First-principles data

1T-Se2Ta, -2% uniaxial strain along [1-100] by DFT (LDA) -> average volume per atom 20.1 Å³ per atom [expt.: unstrained Se2Ta (P63/mmc): volume 21.67 Å³/atom (diffraction)]
Mg2O4Pd in Cmmm by DFT-PBEsol -> average volume per atom 10.9 Å³ per atom
Ba2F6Zn in P-3m1, -1.5% uniaxial strain along [0001] by DFT (r2SCAN) -> average volume per atom 14.4 Å³ per atom
Au2KPSe4 in I222, at 4.5 GPa by SevenNet-l3i5 (machine-learned potential) (remark: doubtful: it relaxed to a cell whose proportions differ from the given one's by over 8%) -> average volume per atom 24.1 Å³ per atom
TaNbWMo in I4/mmm, -1.5% biaxial strain in the (001) plane by optPBE-vdW -> average volume per atom 16.7 Å³ per atom
L12 Al3Ti in Pm-3m, +1% uniaxial strain along [110] by vdW-DF3-opt1 -> average volume per atom 15.5 Å³ per atom
CaGeLi2S2Se2 in Fmm2 by DFT (r2SCAN) -> average volume per atom 21.3 Å³ per atom
InZr3 in I4/mmm by hybrid DFT (HSE06) -> average volume per atom 22.5 Å³ per atom [expt.: InZr3 (Pm-3m): volume 22.18 Å³/atom (diffraction)]